Calculated properties

Crystal & Symmetry & Method & Cell volume per atom [Å3/atom] & experimental value \\
\hline
ZrNbTe$_{4}$ & No. 12 & DFT (r2SCAN) & 30.2 & - \\
ilmenite-type silver bismuthate & - & r²SCANh & 14.7 & volume = 14.81 Å³/atom (diffraction) \\
CaLaN$_{4}$ & No. 123 & DFT (r2SCAN) & 13.8 & - \\
CaAu$_{2}$Zn$_{3}$ & No. 191 & DFT (r2SCAN) & 18.3 & - \\
ErBO3 & C2/c & r²SCAN+rVV10 & 10.5 & volume = 10.79 Å³/atom (293 K, diffraction) \\
Sm$_{2}$AlGe$_{6}$ & No. 12 & DFT (r2SCAN) & 20.7 & - \\
Bi$_{2}$MnScO$_{6}$ & No. 15 & DFT (r2SCAN) & 13.0 & - \\
La$_{2}$SeS$_{2}$ & No. 164 & DFT (r2SCAN) & 28.2 & - \\
SmAlGe & No. 109 & DFT (r2SCAN) & 21.6 & - \\
Sm2Ge2O7 & C2/m & DFT (r2SCAN) & 14.8 & - \\
Ag3SnTe3 & P21/c & r²SCAN+rVV10 & 30.2 & - \\
molybdenum sesquioxide (Mo$_{2}$O$_{3}$) & No. 167 & r²SCANh & 10.7 & - \\
Fe$_{7}$Co$_{2}$ & No. 164 & DFT (r2SCAN) & 11.4 & - \\
In11S16 & P-4m2 & DFT (r2SCAN) & 24.0 & - \\
Mg$_{2}$RuSn & No. 216 & DFT (r2SCAN) & 17.4 & - \\
Ba1 N2 Ti1 & P4/nmm, #129 & r²SCAN+rVV10 & 15.8 & - \\
ZrSnO$_{4}$ & No. 13 & hybrid DFT (HSE06) & 12.1 & - \\
La$_{3}$Sb$_{2}$Te & No. 71 & DFT-PBEsol & 33.3 & - \\
Cu$_{2}$CdSiSe$_{4}$ & No. 31 & r²SCAN+rVV10 & 22.1 & - \\
NaPd2Te3 & R-3m & DFT (r2SCAN) & 28.0 & - \\
L12 Cu3Al & Pm-3m & DFT (r2SCAN) & 12.1 & - \\
Sr$_{3}$Ge$_{2}$O$_{7}$ & No. 139 & r²SCANh & 12.0 & - \\
Al$_{5}$Sb$_{3}$Te$_{3}$ & No. 25 & hybrid DFT (HSE06) & 31.0 & - \\
Tm$_{10}$In$_{3}$Sb$_{3}$ & No. 189 & r²SCAN+rVV10 & 26.4 & - \\
Rb2VO3 & Cmce & r²SCAN+U & 19.5 & - \\
Na2CrF4 & P21/c & r²SCAN+U & 12.6 & volume = 12.92 Å³/atom (diffraction) \\
α-copper metavanadate & No. 2 & r²SCAN+U+rVV10 & 10.7 & - \\
Y$_{3}$BCl$_{3}$ & No. 214 & r²SCAN+rVV10 & 22.6 & - \\
iron trialuminide (FeAl$_{3}$) & No. 136 & DFT (r2SCAN) & 15.2 & - \\
Sr$_{4}$CdTl$_{3}$ & No. 139 & r²SCAN+rVV10 & 32.7 & - \\
alpha-arsenic(III) telluride & No. 12 & r²SCAN+rVV10 & 29.4 & volume = 28.35 Å³/atom (300 K, diffraction) \\
LaCoNiAs$_{2}$ & No. 129 & DFT (r2SCAN) & 16.8 & - \\